Computed values

r2SCAN+SOC predicts that Sr4ZnMg (P4/mmm) has a V/N of 40.3 Å^3/atom.
r²SCAN gives V₃B₄ (Immm) (on the lattice of Mo3B4) an average distance from each atom to its closest neighbor of 2.036 Å and a d_avg (V site to first-shell neighbours) of 2.366 Å.
In the lab, unstrained Au (Fm-3m) shows a volume of 16.96 Å³/atom (diffraction). GGA-PBEsol predicts that Au (+1.5% uniaxial strain along [001]) (remark: doubtful: the k-mesh, or the interpolation on it, may be too coarse) has a V/N of 17.0 Å^3/atom.
r²SCAN predicts that Al₃NP₂ (Imm2) (at 15 GPa) has a softest optical mode frequency at q = 0 (negative if unstable) of 136.3 cm^-1.
HSE gives HfIn₃N₄ (Pm3̄m) (+0.8% biaxial strain in the (110) plane) (remark: without LO-TO splitting) a maximum zone-center phonon frequency (no LO-TO splitting) of 494 cm^-1.
GGA-PBEsol gives RbO (Immm) (on the lattice of CsO) a harmonic average of the effective mass of holes over crystal directions of 3.823 m0.
r²SCAN predicts that TiNbAlC (P3̄m1) has a V/N of 14.2 Å^3/atom.
LDA gives D019 TiAl₃ a density of states N(E) averaged over approximately E_F ± 0.2 eV of 0.600 states/eV per atom and a relative energy vs. the I4/mmm polymorph of 79.25 meV atom⁻¹.